{"compound": "BST50", "space_group": "Fm-3m, #225", "system": "+0.5% equibiaxial strain in (001)", "method": "PBEsol", "remark": "doubtful", "hole eff. mass (directional harmonic avg.) [m0]": 1.139}
{"compound": "ZrTi3Si3Ge", "space_group": "Pm", "system": "+2.4% biaxial strain in the (001) plane", "method": "MACE-MPA-0 (machine-learned potential)", "volume [Å^3/atom]": 16}
{"compound": "Nb2RuPt", "space_group": "P4/mmm, #123", "method": "PBEsol", "mean magnitude of the group velocity on the Fermi surface [10⁵ m/s]": 4.609}
{"compound": "wurtzite magnesium oxide", "space_group": "P63mc, #186", "system": "+3% biaxial strain parallel to (11-20), zero out-of-plane strain", "method": "PBEsol", "mean distance to the closest neighbouring atom [Å]": 2.011, "smallest first-neighbour distance of magnesium [Å]": 2.011, "longest Mg bond length in the first coordination shell [Å]": 2.024}
{"compound": "Fe2AsBr", "space_group": "P-6m2, #187", "method": "PBEsol", "cell length a [Å]": 3.629, "unit-cell edge length c [Å]": 5.814, "density ρ [g/cm3]": 6.674, "mean distance to the closest neighbouring atom [Å]": 2.406, "smallest first-neighbour distance of bromine [Å]": 2.751, "longest Br bond length in the first coordination shell [Å]": 2.751}
{"compound": "scheelite-type zirconium silicate", "system": "-0.5% equibiaxial strain in (001)", "method": "HSE06@PBE", "computed minimum vertical band gap [eV]": 6.467}
{"compound": "Ta2NbN3", "space_group": "P-62m, #189", "system": "uniaxially strained by +2% along [0001]", "method": "PBEsol", "average lateral strain [%]": -0.422}
{"compound": "NbSiC2", "space_group": "P3m1, #156", "method": "optB88-vdW", "density of states within about 0.2 eV of the Fermi energy [states/eV per atom]": 0.250}
{"compound": "WMo3S8", "space_group": "P-6m2", "method": "GFN1-xTB (tight binding)", "remark": "doubtful: it relaxed to a cell whose proportions differ from the given one's by over 8%", "hole eff. mass (directional harmonic avg.) [m0]": 0.862, "isotropic shear modulus μ (Hill approximation) [GPa]": 27.13, "isotropic Young's modulus in the Voigt–Reuss–Hill (VRH) scheme [GPa]": 70.06, "C11 [GPa]": 163.1, "C12 [GPa]": 41.56}
{"compound": "copper scandium oxide", "space_group": "P63/mmc, #194", "system": "using the CuGaO2 cell parameters", "method": "GW (G0W0 from PBEsol)", "computed VBM–CBM gap [eV]": 3.0, "experiment": "unstrained CuScO2 (phase not stated): optical gap 3.3 eV"}
{"compound": "SnWO5", "space_group": "Pm, #6", "system": "uniaxially strained by +1.2% along [100]", "method": "PBEsol", "cell length a [Å]": 3.840, "unit-cell edge length b [Å]": 3.778, "unit-cell edge length c [Å]": 6.713, "density ρ [g/cm3]": 6.601, "mean distance to the closest neighbouring atom [Å]": 1.895, "smallest first-neighbour distance of tin [Å]": 1.948}
{"compound": "Ga4AlP5", "space_group": "Cm, #8", "system": "-1% equibiaxial strain in (001)", "method": "GFN1-xTB (tight binding)", "volume [Å^3/atom]": 22}
{"compound": "silica", "space_group": "I41/amd, #141", "method": "PBEsol", "computed minimum vertical band gap [eV]": 6.424, "experiment": "SiO2 (P42/mnm): optical gap 8.75 eV (single crystal, 290 K, optical absorption threshold)"}
{"compound": "titanium disulfide", "space_group": "P-3m1, #164", "system": "+3% equibiaxial strain in (0001)", "method": "PBE+D3(BJ)", "volume [Å^3/atom]": 19, "experiment": "unstrained TiS2 (P-3m1): volume 18.96 Å³/atom (diffraction)"}
{"compound": "Ga6Sb5As", "space_group": "P3m1", "method": "MACE-MPA-0 (machine-learned potential)", "ΔH_f [eV/atom]": -0.2}
{"compound": "Hf3NbFe8", "space_group": "P3m1, #156", "system": "uniaxial [0001] strain of +1.6%, laterally clamped", "method": "LAK", "net magnetization [μ_B/atom]": 1.3}
{"compound": "antimony telluride", "system": "two-dimensional (2D) nanosheet", "method": "PBEsol", "mean distance to the closest neighbouring atom [Å]": 3.005, "thickness d from the bottommost to the topmost atom [Å]": 7.336, "cell length a [Å]": 4.221, "average distance from the Sb site to its 6 nearest neighbors [Å]": 3.052}
{"compound": "Sr2HfRuO6", "space_group": "C2/m, #12", "method": "PBEsol", "net magnetization [μ_B/atom]": 0.2}
{"compound": "GaAl3As4", "space_group": "P-4m2, #115", "method": "PBE", "cell length a [Å]": 4.061, "unit-cell edge length c [Å]": 11.45, "density ρ [g/cm3]": 3.960, "mean distance to the closest neighbouring atom [Å]": 2.483}
{"compound": "lanthanum yttrium oxide", "space_group": "P3m1, #156", "system": "-3.6% biaxial strain parallel to (0001), zero out-of-plane strain", "method": "PBEsol", "mean distance to the closest neighbouring atom [Å]": 2.264}
{"compound": "Al4TeSe2S", "space_group": "P3m1, #156", "method": "PBE+D3(BJ)", "volume [Å^3/atom]": 25}
{"compound": "Sc2MnSiN4", "space_group": "P-6m2, #187", "method": "SevenNet-l3i5 (machine-learned potential)", "remark": "doubtful: it relaxed to a cell whose proportions differ from the given one's by over 8%", "volume [Å^3/atom]": 11}
{"compound": "AlB3N4", "space_group": "Imm2, #44", "method": "PET-OMat-S+D3(BJ) (machine-learned potential)", "volume [Å^3/atom]": 11}
{"compound": "fluorite-type ruthenium dioxide", "method": "PBEsol", "E − E_rutile [meV/atom]": 167.0}
{"compound": "Si7C4Ge3", "space_group": "Cm, #8", "system": "uniaxially strained by -1.5% along [001]", "method": "PBE+D3", "volume [Å^3/atom]": 14}
{"compound": "SnGe5N8", "space_group": "F-43m, #216", "system": "uniaxial [001] strain of +1.6%, laterally clamped", "method": "PET-MAD-S 1.6 (machine-learned potential)", "strain-induced change in total energy [meV/atom]": 2.638, "tension-positive uniaxial stress [GPa]": 5.009}
{"compound": "ZnTlInO4", "space_group": "R3m, #160", "method": "SevenNet-l3i5+D3(BJ) (machine-learned potential)", "remark": "without LO-TO splitting", "ω_max(Γ) [cm-1]": 550}
{"compound": "CsInNb2O7", "space_group": "P4/mmm", "method": "MACE-MPA-0 (machine-learned potential)", "lowest zone-center optical phonon frequency (negative if imaginary) [cm-1]": -178.5}
{"compound": "Ni2RuGe", "space_group": "Fm-3m, #225", "method": "PW91", "remark": "doubtful", "net magnetization [μ_B/atom]": 0.1}
{"compound": "Ba2SnTiO6", "space_group": "P4/mmm", "system": "at 8 GPa", "method": "rigid-ion Morse (force field)", "volume [Å^3/atom]": 13}
{"compound": "AgCo2Ni", "space_group": "Pmm2, #25", "method": "PET-OMat-S (machine-learned potential)", "isotropic shear modulus μ (Hill approximation) [GPa]": 48.12, "isotropic Young's modulus in the Voigt–Reuss–Hill (VRH) scheme [GPa]": 130.4, "Poisson's ratio (Hill)": 0.355, "polycrystalline longitudinal elastic wave velocity v_l [km/s]": 4.787, "polycrystalline shear wave velocity [km/s]": 2.271, "Debye temperature from elastic wave velocities [K]": 326.4}
{"compound": "famatinite (Cu3SbS4)", "method": "r2SCAN", "density of states within about 0.2 eV of the Fermi energy [states/eV per atom]": 0.143}